[HSE06 hybrid DFT] Ge2As2Te5 (P-3m1), Lu substituting for Te (next to 3 As), 20% Lu: calculated gap between filled and empty levels = 0.000 eV
[DFT (PBEsol)] PtPdTe4, (110) film, about 12 Å thick, orientation given in the ordered crystal's axes, with sulfur in place of the outermost tellurium: density of states within about 0.2 eV of the Fermi level = 0.459 states/eV per atom
[HSE06 hybrid DFT] ilmenite-type MgGeO3 (#148), Mo on the Mg site (Mo_Mg), sublattice concentration 1/8 (remark: doubtful: it includes the strain energy of another functional's geometry): substitution energy = 5.96 eV
[DFT (PBEsol)] CdZn7Te8 (#156), Ga on the Zn site (Ga_Zn) (site 5 of 7), sublattice concentration 1/21: substitution energy = 1.09 eV
[r2SCAN meta-GGA] MgAg2TiS4 (#82): volume = 22.7 Å³/atom
[vdW-DF3-opt2] BaTiF6 (#166), (11-20) facet, 11.1 Å thin film: ionization energy = 9.21 eV
[r2SCAN+SOC] Zr3Zn3N (Fd-3m), Hf substituting for Zr, 1 in 12 (remark: doubtful: it includes the strain energy of another functional's geometry): substitution energy = 0.14 eV
[r2SCAN+SOC] Hf3TaRh2 (#123), (110) facet, 9.2 Å thin film (remark: doubtful: it includes the strain energy of another functional's geometry): surface energy = 1.97 J/m2
[r2SCAN meta-GGA] rock-salt SnTe, (11-20) facet, 8.9 Å thin film: ionization energy = 4.48 eV
[DFT (PBEsol)] BaAgAlH6 (#216), Cd on the Al site (Cd_Al), sublattice concentration 1/4: density of states within about 0.4 eV of the Fermi level = 0.088 states/eV per atom
[DFT (PBEsol)] Ba2Pt3 (#15), neutral Pt-site vacancy (V_Pt) (site 1 of 2), supercell of 30 atoms, under barium-rich conditions: formation energy = 0.47 eV
[DFT (PBEsol)] α-Ga2O3 (R-3c): formation energy = -1.93 eV/atom; vs experiment: Ga2O3 (C2/m): formation enthalpy = -1089 kJ/mol (298 K, Kubaschewski thermochemical tables)